Simulation summary

Task: estimate the DFT-r2SCAN result for a (010)-oriented AlMo2WN4 surface (Cm) (4.6 Å thin film).
Answer: work function 3.54 eV

Q: What does DFT-PBE give for a (100)-oriented Ag2Y3 surface (P4/mbm) (8.3 Å thin film)?
A: The work function is 3.39 eV.

Q: What does SevenNet-0 (machine-learned potential) give for MgCd3Se2Te2 (P3m1)?
A: The shear modulus (Hill average) is 10.95 GPa, the Young's modulus (Hill average) is 29.99 GPa, the elastic constant C11 is 50.96 GPa, the elastic constant C12 is 31.54 GPa, the elastic constant C13 is 29.08 GPa and the elastic constant C33 is 64.36 GPa.

Q: What does DFT (LDA) give for the (100) surface of Ca2CuO2Cl2 (I4/mmm) (3.8 Å film)?
A: The surface energy is 0.81 J/m2.

Q: What does DFT-PBEsol give for a (10-10)-oriented hcp aluminum surface (P63/mmc) (12.4 Å thin film)?
A: The density of states within about 0.4 eV of the Fermi level is 0.472 states/eV per atom.

Task: estimate the DFT-PBEsol result for a Li_{Zn} center (next to 3 S and 1 Se) in Zn2SSe (R3m) (1-in-14 replacement).
Answer: lattice constant a 3.875 Å, lattice constant c 19.18 Å, mean distance from the doped site to its 4 nearest neighbours 2.418 Å and change in volume per atom -0.072 %

Task: estimate the DFT-PBE result for a (001)-oriented rutile-type rhodium dioxide surface (7.7 Å thin film).
Answer: surface energy 2.04 J/m2

Q: What does PET-OMAD-S (machine-learned potential) give for NbTa2Ge6 (C222) (remark: without LO-TO splitting)?
A: The top optical phonon is 255 cm-1.

Q: What does DFT-PBE give for wurtzite gallium nitride?
A: The volume is 11.7 Å³/atom.
In the lab, GaN (P63mc) shows a volume of 11.52 Å³/atom (diffraction).

Q: What does DFT-PBEsol give for a (100)-oriented Ni6Pt surface (C2/m) (5.0 Å thin film)?
A: The net moment is 0.65 μB/atom.

Q: What does DFT-PBEsol give for a Ga_{Al} center (next to 8 Al and 4 W) in Al5PtW2 (P4/mmm) (1-in-20 replacement) (remark: doubtful: the average over energy may be far from the value at the Fermi level itself, and can even change the other way)?
A: The density of states within about 0.4 eV of the Fermi level is 0.503 states/eV per atom.

Q: What does rev-vdW-DF2 give for a (11-20)-oriented Sn2SiGe3 surface (P3m1) (6.3 Å film with H-terminated surfaces)?
A: The computed smallest direct gap is 1.506 eV.

Task: estimate the DFT (LDA) result for a (110)-oriented Sn3Cu2Au surface (C2/m) (12.4 Å thin film).
Answer: density of states within about 0.2 eV of the Fermi level 0.420 states/eV per atom

Task: estimate the PBE+D3(BJ) result for a freestanding sheet of PtSiSe2TeS (Cm) (1L).
Answer: mean distance to the nearest neighbour 2.433 Å, height between the outermost atoms 2.937 Å, lattice constant a 3.586 Å and lattice constant b 6.228 Å

Q: What does DFT-PBEsol give for a (11-20)-oriented ScKO2 surface (R-3m) (6.4 Å thin film)?
A: The surface energy is 0.98 J/m2.

Q: What does rSCAN give for Ta4As3P (C2)?
A: The computed widest gap near the Fermi level is 0.237 eV.

Task: estimate the DFT-PBE result for GaCuPCl (R3m) (remark: without LO-TO splitting).
Answer: top optical phonon 385 cm-1

Q: What does DFT-PBE give for the (110) surface of YAl2N3 (Cmc21) (10.0 Å film) (remark: doubtful: it includes the strain energy of another functional's geometry)?
A: The surface energy is 1.59 J/m2.

Q: What does DFT-r2SCAN give for a Bi_{Si} center in Sn3Si3N8 (P-6) (1-in-6 replacement) (remark: doubtful)?
A: The substitution energy is 6.37 eV.

Q: What does PBE+rVV10L give for the (110) surface of BaSrO2 (P4/mmm) (8.2 Å film)?
A: The electron affinity is 1.37 eV.

Q: What does DFT-r2SCAN give for Ti2HfN3 (P-3m1)?
A: The density of states within about 0.4 eV of the Fermi level is 0.364 states/eV per atom.

Q: What does DFT (LDA) give for a (100)-oriented HgAg2SiTe4 surface (I-42m) (15.5 Å thin film)?
A: The surface energy is 0.51 J/m2.

Q: What does DFT-r2SCAN give for a neutral Mo vacancy in HfMoN2 (P-6m2) (32-atom cell)?
A: The density of states within about 0.4 eV of the Fermi level is 0.446 states/eV per atom.

Q: What does DFT-HSE06 give for a sheet of HfSn3Se2S6?
A: The electron affinity is 5.72 eV.